Simulation summary

According to r²SCAN with spin–orbit coupling, Ca3Se2S (No. 164) has a valence-band split-off energy of 0.33 eV, a VB spin splitting of 0.00 meV, a spin-splitting parameter α of the valence band of 0.00 eV Å, a spin-splitting energy ΔE (CB) of 0.00 meV and a CB spin-splitting coefficient α of 0.00 eV Å.

At the r²SCAN+U level, Ca2NbVO6 (No. 14) shows a max. atomic-sphere spin moment m_s of 1.47 μ_B and an E(best non-AM order) − E(best AM order) of -8.6 meV per magnetic atom.

At the r²SCAN level, Sc2ZrZn3 (No. 123) shows a first-neighbor distance r(Sc–Zn) of 2.87 Å and a first-neighbor distance r(Zr–Zn) of 2.89 Å.

At the r²SCAN level, AgCd3Hf3F20 (No. 176) shows a Hf quadrupolar coupling magnitude of 675 MHz and a Hf NQR frequency ν_NQR (highest line) of 142 MHz.

At the r²SCAN+rVV10 level, La2SnSb (No. 63) shows a heat of formation of -1.22 eV/atom.

According to r²SCAN shifted to the HSE06 gap, La3InO6 (Cmc21) has a refractive index along the a axis at 589 nm of 2.01, a n_b(589 nm) of 2.02 and a n_c(589 nm) of 2.06.

According to r²SCAN, Cu2F5 (No. 15) has a Bader partial charge averaged over Cu sites of 1.63 e and a Bader partial charge averaged over F sites of -0.65 e.

According to r²SCAN, vacancy-ordered double perovskite K2PdCl6 (No. 225) has a V/N of 25.8 A^3/atom. Experimentally, it has a volume of 24.86 Å³/atom (diffraction).

According to r²SCAN, CaRu2Ge2 (No. 70) has an optical dielectric constant (real part, 633 nm) of 6.5 and an ε_2 at 633 nm of 13.

At the r²SCAN+U shifted to the HSE06 gap level, HoMnO3 (No. 62) shows a static refractive index n(0) of 2.23, an optical permittivity ε_opt of 4.96, a RI at 589 nm of 2.38, a static electronic birefringence of 0.135, a birefringence Δn at 589 nm of 0.221 and a direct optical absorption onset E_onset at 1 μm⁻¹ of 2.70 eV.

At the r²SCAN level, YCo2Zn4 (No. 139) shows a bulk modulus of 112 GPa.

According to r²SCAN, CaGaTeO6 (No. 163) has a V/N of 12.7 A^3/atom.

According to r²SCAN, MnInAlS4 (No. 82) has a first-neighbor distance r(Al–S) of 2.27 Å, a first-neighbor distance r(Mn–S) of 2.43 Å and a first-neighbor distance r(In–S) of 2.48 Å.

At the r²SCAN+rVV10 shifted to the HSE06 gap level, C20H18N2O6 (No. 2) shows a refractive index at 589 nm in a direction 16° from the a axis of 1.10, a refractive index for 589 nm light polarised at an angle of 25° to the b-axis of 1.99 and a refractive index at 589 nm at 38° to the c axis of 2.52.

According to r²SCAN, SrCaZnN2 (No. 107) has a band-gap shift per unit pressure of 11.9 meV/GPa, a calculated dE_g/d ln V of -0.91 eV, a calculated direct-gap volume deformation potential a_V of -0.70 eV and a modulus of hydrostatic compression of 76.9 GPa.

According to r²SCAN, Ba2CrPaS6 (No. 14) has a first-neighbor distance r(Cr–S) of 2.42 Å, a first-neighbor distance r(Pa–S) of 2.61 Å and a first-neighbor distance r(Ba–S) of 3.20 Å.